First-principles data

tetragonal Ti2VSi2 (P4/mbm, #127) (-1% axial strain in the [110] direction) was studied in MS2, where its N(E) within ~0.2 eV of E_F equals 0.502 states/eV per atom.
Within HSE, orthorhombic TaW5 (Cmmm, #65) (at 3 gigapascals) is found to have a minimum optical phonon frequency ω_min at the Γ point (imaginary modes negative) of 158.4 1/cm.
Within PBEsol0, tetragonal Cs2Na2OIBr (I4mm, #107) is found to have a calculated direct gap E_g,dir of 3.401 eV.
Within r2SCAN+rVV10, monoclinic MgGaAlSe2Te2 (C2, #5) is found to have a CBM effective mass of 0.31 m0.
Within r²SCAN, cubic Sc3InS (Pm-3m, #221) is found to have a calculated E_gap of 0.00 eV.
In experiments on Cl (Cmce) at ambient pressure, the highest zone-centre phonon is 539 cm⁻¹ (Raman spectroscopy). Within HSE06+D3, orthorhombic Cl (Cmce, #64) (at 4 gigapascals) (remark: without LO-TO splitting) is found to have a highest-frequency Γ mode without LO–TO splitting of 550 1/cm.
rhombohedral LuSc3O6 (R3, #146) (in the unit cell of LaSc3O6) was studied in r²SCAN, where its mean nearest-neighbour (NN) spacing equals 2.117 angstrom and its average of the 3 shortest interatomic distances from the Lu site equals 2.202 angstrom.
rhombohedral Sr3Bi2O8 (R-3m, #166) was studied in r²SCAN, where its CBM effective mass equals 0.33 m0.
Within r²SCAN, Cd2HgZn2S5 (R3m) (remark: without LO-TO splitting) is found to have a highest-frequency Γ mode without LO–TO splitting of 333 1/cm.
Within RPA@r2SCAN, cubic PtAlSn (F-43m, #216) is found to have a mixing energy relative to PtSn2 and PtAl2 in the Fm-3m structure of -29.38 meV/atom.
Experimentally, ZnTe (P63mc) has a band gap of 2.3 eV (nanostructure, micro-photoluminescence of single nanowires at room temperature). hexagonal ZnTe (P63mc, #186) (biaxial ε_∥ = +1.2%, (0001) plane) was studied in HSE, where its calculated E_gap equals 2.21 eV.
Within HSE, monoclinic Co2SbAsS2 (P21, #4) is found to have a mean atomic volume of 15.3 Å^3/atom.
Within r²SCAN, trigonal Lu2O2S (P-3m1, #164) (remark: without LO-TO splitting) is found to have a highest-frequency Γ mode without LO–TO splitting of 492 1/cm.
orthorhombic W2RuAg (Cmmm, #65) was studied in LDA (VWN), where its calculated E_gap equals 0.00 eV.
Within Stillinger-Weber (force field), orthorhombic Zn2CdHgS3Se (Amm2, #38) (biaxial ε_∥ = +1.5%, (100) plane) (remark: without LO-TO splitting) is found to have a highest-frequency Γ mode without LO–TO splitting of 426 1/cm.
As measured, EuC2 (C2/c) has a saturation moment per atom of 2.233 μB (ceramic, 2.5 K, vibrating sample magnetometry up to 14 T). Within HSE12, EuC2 (I4/mmm) is found to have a magnetic moment per atom of 2.33 μB/atom.
Within HSE12s, monoclinic PtSeS (P2/m, #10) is found to have a calculated E_gap of 0.92 eV.
cubic RuNi3Si8 (Pm-3m, #221) (biaxial ε_∥ = +1.6%, (001) plane) was studied in MS-B86bl, where its N(E) within ~0.4 eV of E_F equals 0.231 states/eV per atom.
Within GGA-PBEsol, cubic ZrRu2In (Fm-3m, #225) is found to have an elastic-constant Debye temperature T_D of 360.7 K.
Within vdW-DF2, orthorhombic VFeIrPt (Pmmm, #47) (remark: doubtful) is found to have a minimum optical phonon frequency ω_min at the Γ point (imaginary modes negative) of 69.51 1/cm.
Within r²SCAN, Ti3Mg2 (R-3m) (-1.6% biaxial strain in the (0001) plane) is found to have a strain perpendicular to the (0001) plane of 1.269 %.
monoclinic GaAl3N3As (Pm, #6) (-0.8% axial strain in the [100] direction) was studied in r²SCAN, where its N(E) within ~0.2 eV of E_F equals 0.043 states/eV per atom, its energy difference ΔE with respect to the unstrained lattice equals 0.648 meV/atom and its uniaxial tensile stress (negative in compression) equals -1.983 GPa.
Within GGA-PBEsol, rhombohedral HgZn3SeTe3 (R3m, #160) is found to have a minimum optical phonon frequency ω_min at the Γ point (imaginary modes negative) of 21.58 1/cm.
rhombohedral CaCdPH (R-3m, #166) (in the unit cell of CaZnPH) was studied in r²SCAN, where its calculated E_gap equals 0.63 eV.